Computed values

crystal & space group & system & theory & remark & result & measured \\
\hline
1T-palladium diselenide & P$\bar{3}$m1 & - & HISS & - & average volume per atom 20.5 Å3/atom & PdSe2 (Pbca): volume = 21.20 Å³/atom (diffraction) \\
Ca2PdAuP2 & Amm2 & - & HSEsol & - & theoretical energy band gap 0.00 eV & - \\
BaGe$_{2}$Br$_{6}$ & C2/m & - & rSCAN & doubtful: it includes the strain energy of another functional's geometry & formation energy -1.26 eV/atom & - \\
Al2CO & R-3m & - & MACE-MPA-0 (machine-learned potential) & - & C$_{44}$ 70.53 GPa; ν$_{H}$ 0.303; polycrystalline longitudinal sound velocity 9.427 km/s; S-wave velocity of the polycrystalline material 5.014 km/s; Debye characteristic temperature from elastic data 765.9 K & - \\
Ga$_{8}$TeSe$_{7}$ & P3m1 & -1.5% uniaxial strain along [11-20] & r²SCAN+D3(BJ) & - & a 3.793 Å; unit cell dimension c 32.51 Å; ρ 5.124 g cm⁻³; ⟨d$_{NN}$⟩ 2.451 Å; shortest Te nearest-neighbour distance 2.582 Å; largest Te–ligand distance in the first coordination shell 2.588 Å & - \\
In3GaAlSb5 & R3m & - & DFT (r2SCAN) & - & lowest optical phonon frequency at Γ (imaginary shown as negative) 28.52 1/cm & - \\
PtPdAgGa & P4mm & on the lattice of PtPdAgAl & PBEsol+SOC & - & DOS within ~0.2 eV of E$_{F}$ 0.268 states/eV per atom; average band velocity magnitude at E$_{F}$ 8.963 10⁵ m/s & - \\
Ag$_{4}$Sn & C2/m & - & PET-MAD-S 1.6 (machine-learned potential) & doubtful & bulk modulus K 76 GPa & - \\